## Al4PBiSb2 (space group P-4m2)
LDA results
lowest ω_opt(Γ) (< 0 if imaginary): 42.87 cm-1

## alpha-SnS (space group Pnma), -1.2% biaxial strain in the (010) plane
PET-OMat-S (machine-learned potential) results
lowest ω_opt(Γ) (< 0 if imaginary): 32.13 cm-1
mean phonon thermal conductivity κ_ph at a temperature of 300 K: 1.647 W m-1 K-1
average lattice thermal conductivity of the isotopically pure crystal at room temperature: 1.668 W m-1 K-1
experimental value: unstrained SnS (Pnma): thermal conductivity 1.23 W/(m K) (polycrystal, 295 K, less the electrons' part, laser flash)

## Cd3 Se4 Sn1 (space group I-42m)
PBEsol results
lowest ω_opt(Γ) (< 0 if imaginary): 31.99 cm-1
average electronic part of the relative permittivity: 8.407
n_avg (long-wavelength limit, mean over directions): 2.900

## Ca1 Rh2 Si1 Tl1 (space group I4mm), pressure: 5 GPa
PET-MAD-S 1.6 (machine-learned potential) results
lowest ω_opt(Γ) (< 0 if imaginary): 107.6 cm-1